Calculated properties

Crystal  Space group  Functional  Remark  Result  expt.
LiOH  R3m  DFT-r2SCAN  -  average volume per atom 7.6 Å³ per atom  LiOH (P4/nmm): volume = 9.08 Å³/atom (diffraction)
Nb3ICl6  #139  DFT-HSE06  -  calculated bandgap energy 1.04 eV  -
Cu: the Cu(111) surface with 1 Cl, 2 Cu and 1 S added, structure b65cc6  -  Ours   (PBEsol)  -  energy change from the start -0.77 eV  -
BaLa2Au3Ge3  #187  DFT-PBE  -  average volume per atom 25.7 Å³ per atom  -
ZnIn2O2Cl4  #12  vdW-DF-cx  -  net magnetization 0.00 μB per atom  -
InZrF7  #102  DFT-r2SCAN  -  ρ_calc 4.35 g cm⁻³; formation energy ΔE_cp relative to the most competing phases 29 meV/atom; E_coh per atom 5.05 eV per atom  -
Cs2CaI4  #139  DFT-r2SCAN  -  r2SCAN electronic dielectric constant 3.01  -
NbC/(AlN)_12/GaN (ε = −2.4%, In at channel plane no. 3)  -  Ours   (PBE)  planes in order from the GaN  sheet carrier density 21.8 10¹²/cm²; average barrier height 2.12 eV; minimum intralayer buckling δ_min of the nitride planes 0.61 angstrom; depth of the two-dimensional electron system (2DES) 5.96 angstrom; sub-band separation 1.17 eV  -